Computed values

- BiAsO4 (P21/m): DFT (PBE) formation energy from the elements -1.29 eV atom⁻¹ [measured: BiAsO4 (phase not stated): formation enthalpy -795.21 kJ/mol, or -1.3736 eV/atom (298.15 K)]
- YAu2 (Imma): DFT (r2SCAN) formation energy from the elements -0.83 eV atom⁻¹ [measured: YAu2 (I4/mmm): formation enthalpy -253.8 kJ/mol (high-temperature direct synthesis calorimetry)]
- Mg5Ni2Co3O9 (Pmm2): DFT (r2SCAN) formation energy from the elements -1.99 eV atom⁻¹
- RbAlS2 (C2/c): r2SCAN+rVV10 formation energy from the elements -1.51 eV atom⁻¹